Computed values

formula	space group	case	theory	remark	result	measured
hexagonal MoSi2	-	-	DFT-PBE	-	ΔHf -0.46 eV/atom	MoSi2 (I4/mmm): formation enthalpy -31.48 kcal/mol, or -0.455 eV/atom (298 K)
MgZnO2	No. 31	under biaxial strain of -1% in the (001) plane	DFT-PBEsol	-	calculated bandgap energy 1.67 eV	MgZnO2 (alloy, P63mc): band gap 4.5 eV (film)
WMo3O12	Pm	-	rev-vdW-DF2	-	hole effective mass (harmonic mean over directions) 1.806 m0	-
BiTaP2Cl2	P-6m2	-	r²SCAN+D3(BJ)	-	volume 21.1 Å^3/atom	-
La2CoAlO6	No. 123	-	DFT (LDA)	-	largest local spin magnetic moment μ_spin 0.000 μB	-
LiHfAu2	Fm-3m	at 2 GPa	DFT-PBEsol	doubtful	lattice parameter along the a axis 6.441 Å	-
MgFe3Hg3O8	No. 12	-	PBE+U	-	lattice parameter along the a axis 11.08 Å; b lattice parameter 6.387 Å; c lattice constant 6.494 Å; conventional-cell β 124.6 °	-
Mn3PtAu2Sb3	No. 156	-	DFT (LDA)	-	electronic density of states near the Fermi level (within about 0.2 eV) 0.345 states/eV per atom; degree of spin polarisation around EF -5.51 %; largest local spin magnetic moment μ_spin 4.310 μB	-
In3BAl2N6	No. 8	-	DFT-PBE	-	average distance from the B site to its 4 nearest neighbors 1.744 Å	-
Zn2HgSeTe2	No. 119	with the lattice vectors of Cd2HgSeTe2	DFT-PBEsol	-	mean distance to the closest neighbouring atom 2.717 Å; average distance from the Zn site to its 4 nearest neighbors 2.690 Å	-
Zr3GeO8	No. 47	-	SevenNet-0 (machine-learned potential)	-	volume 12.5 Å^3/atom	Zr3GeO8 (I-42m): volume 10.91 Å³/atom (diffraction)
CuGaBTe4	I-4	-2% uniaxial strain along [001]	DFT-PBE	-	volume 26.2 Å^3/atom	-